{"formula": "NaBiS2 (sodium bismuth sulfide)", "sg": "R-3m, rhombohedral", "case": "(11-20) surface, 4.0 Å thick", "xc": "PBE+D3(BJ)", "conduction band minimum below the vacuum level [eV]": 2.55}
{"formula": "ordered W0.125Mo0.875N", "sg": "Pmm2, orthorhombic", "case": "neutral vacant Mo site (VMo) (site 1 of 5), vs. pure elements, 32 atoms/cell", "xc": "r2SCAN meta-GGA", "defect formation energy [eV]": 1.08}
{"formula": "ordered Mg0.25Cd0.75Se0.5Te0.125S0.375", "sg": "Cm, monoclinic", "xc": "LAK", "remark": "doubtful: it includes the strain energy of another functional's geometry", "formation energy from the elements [eV/atom]": -0.96}
{"formula": "Ge3Si3N8", "sg": "R-3m", "case": "neutral Si vacancy (6-fold site), 28-atom cell", "xc": "DFT (PBE)", "theoretical widest gap in the density of states around EF [eV]": 0.853, "theoretical gap between the highest occupied and lowest unoccupied levels [eV]": 0.000}
{"formula": "costibite CoSSb(010) slab", "case": "9.7 Å thick", "xc": "DFT-LDA", "remark": "doubtful", "DOS near EF (about ±0.2 eV) [states/eV per atom]": 0.316}
{"formula": "TaW2Mo intermetallic", "sg": "Cmm2, orthorhombic", "case": "(010) surface, 4.5 Å thick", "xc": "DFT (PBEsol)", "⟨dNN⟩ [Å]": 2.581, "separation of the film's two opposite outermost atomic planes [Å]": 2.353, "closest atom–atom distance [Å]": 2.520}
{"formula": "In", "sg": "I4/mmm", "case": "(100) surface, 10.1 Å film", "xc": "DFT-LDA", "DOS near EF (about ±0.2 eV) [states/eV per atom]": 0.545}
{"formula": "HfTiC (hafnium titanium carbide)", "sg": "Cmmm, orthorhombic", "case": "(010) surface, 7.6 Å thick", "xc": "DFT (PBEsol)", "E_vac − EF [eV]": 3.49}
{"formula": "D023 ZrAl3", "sg": "I4/mmm", "case": "(100) surface, 6.0 Å film", "xc": "DFT (PBE)", "DOS near EF (about ±0.2 eV) [states/eV per atom]": 0.718}
{"formula": "Al2AsO8P", "sg": "I-4, tetragonal", "case": "neutral O self-interstitial (O_i), vs. pure elements, 24 atoms/cell", "xc": "r2SCAN meta-GGA", "remark": "doubtful: it includes the strain energy of another functional's geometry", "defect formation energy [eV]": 1.96}
{"formula": "TiCo7Al6 intermetallic", "sg": "P4/mmm, tetragonal", "xc": "PET-OMat-S (machine-learned potential)", "bulk modulus B0 [GPa]": 173}
{"formula": "H2NiO2", "sg": "P-3m1, trigonal", "case": "two-dimensional crystal, 1L", "xc": "HSE06 hybrid DFT", "theoretical band gap [eV]": 2.98, "lab value": "bulk H2NiO2 (P-3m1): band gap = 3.5 eV (powder, UV-Vis diffuse reflectance edge)"}
{"formula": "LaNiC2 (lanthanum nickel carbide)", "case": "(010) thin film, roughly 9 angstroms thick, using the ordered phase's crystallographic axes", "xc": "r2SCAN meta-GGA", "E_vac − EF [eV]": 3.30}
{"formula": "Al3Zn", "sg": "Pm-3m", "case": "Ni substituting for Al, 1 in 24", "xc": "DFT (PBE)", "substitution energy [eV]": -0.78}
{"formula": "Ag2HgSiTe4(100) slab", "sg": "I-42m, tetragonal", "case": "6.3 Å thick", "xc": "HSEsol", "theoretical min. direct gap [eV]": 1.720}
{"formula": "B1 AlN(110) slab", "case": "21.5 Å thick", "xc": "DFT-LDA", "remark": "doubtful: it includes the strain energy of another functional's geometry", "E_surf [J m-2]": 3.83}